DFT results

formula & space group & functional & remark & result & experiment \\
\hline
ScW2Re2B5 & Cmcm & r2SCAN & - & modulus of rigidity (G) 193 GPa; E-modulus 480 GPa & - \\
BaLu2HfO6 & R3 & HSE06 & - & mean atomic volume 14.4 Å^3/atom & - \\
CrGa2S2Cl2 & No. 8 & r2SCAN & - & total magnetic moment per atom 0.00 μ_B/atom & - \\
AuYO2 & No. 166 & r²SCAN+rVV10 & - & mean atomic volume 16.3 Å^3/atom & - \\
Pb2NaIO6 & No. 225 & r2SCAN & - & density ρ 8.06 g/cm³; energy relative to the most stable decomposition products 31 meV/atom; cohesive energy 3.54 eV atom⁻¹ & - \\
tribarium dinitride & No. 167 & r²SCAN+rVV10 & - & theoretical minimum direct band gap 0.39 eV & - \\
FeK2IO6 & No. 166 & r²SCAN+U & - & ΔE_f -1.25 eV atom⁻¹ & - \\
HgSi2S5 & P-4 & PBE & - & total magnetic moment per atom 0.00 μ_B/atom & - \\
SnPtLa & No. 194 & PBE & - & density ρ 10.04 g/cm³; energy relative to the most stable decomposition products 92 meV/atom; cohesive energy 5.29 eV atom⁻¹; electronic density of states at the Fermi level N(E_F) 0.61 per eV per atom & - \\
Nb2V4ZnAl & P4/mmm & r2SCAN & - & mean atomic volume 15.4 Å^3/atom & - \\
NdTe2Se & No. 63 & optB86b-vdW & - & density ρ 6.85 g/cm³; energy relative to the most stable decomposition products -18 meV/atom; electronic density of states at the Fermi level N(E_F) 0.18 per eV per atom & - \\
LaK2IO6 & No. 163 & r2SCAN & - & density ρ 4.04 g/cm³; energy relative to the most stable decomposition products 64 meV/atom; cohesive energy 4.19 eV atom⁻¹ & - \\
FeTlCs2F6 & No. 225 & r²SCAN+U & - & theoretical minimum direct band gap 2.99 eV & - \\
Cu2In2TiS4 & P42/mcm & HSE06 & - & theoretical band gap 1.51 eV & - \\
WOSCl2 & No. 44 & vdW-DF3-opt2 & - & density ρ 4.28 g/cm³; energy relative to the most stable decomposition products 85 meV/atom & - \\
calcium ferrite-type magnesium aluminium oxide & No. 62 & r2SCAN & - & modulus of rigidity (G) 133 GPa; E-modulus 331 GPa & MgAl2O4 (Fd-3m): shear modulus 106 GPa (294 K, impulse excitation of vibration); MgAl2O4 (spinel, Fd-3m): Young's modulus 238 GPa (ceramic, 298 K) \\
K2MgSnSe4 & I-42m & PBE & - & density ρ 3.79 g/cm³; energy relative to the most stable decomposition products -2 meV/atom; cohesive energy 3.10 eV atom⁻¹ & - \\
sodium gadolinium tetrafluoride & No. 143 & PBE & - & maximum local moment m_max 6.85 μ_B; volume magnetization μ_0M 0.35 T; FM stabilisation energy against the most favourable competing order 0.0 meV per magnetic atom & - \\
LiRb2As7 & No. 8 & HSEsol & - & theoretical minimum direct band gap 2.27 eV; density ρ 4.06 g/cm³; energy relative to the most stable decomposition products 22 meV/atom & - \\
FeLaO4 & No. 36 & r²SCAN+U & the magnetic order is undecided & maximum local moment m_max 2.82 μ_B; volume magnetization μ_0M 0.55 T; absolute value of the spin polarization at E_F 35 %; FM stabilisation energy against the most favourable competing order 2.8 meV per magnetic atom & - \\
FeMnLiO4 & No. 8 & r²SCAN+U & - & ΔE_f -1.91 eV atom⁻¹ & - \\
Pr4Ra3O9 & No. 146 & PBEsol & - & ΔE_f -2.95 eV atom⁻¹ & - \\
CrO(AsO4) & Cc & r²SCAN+U & - & density ρ 3.45 g/cm³ & - \\
K5Cs5Te2Se3 & No. 160 & PBE & - & density ρ 3.07 g/cm³; energy relative to the most stable decomposition products 38 meV/atom; cohesive energy 2.42 eV atom⁻¹ & - \\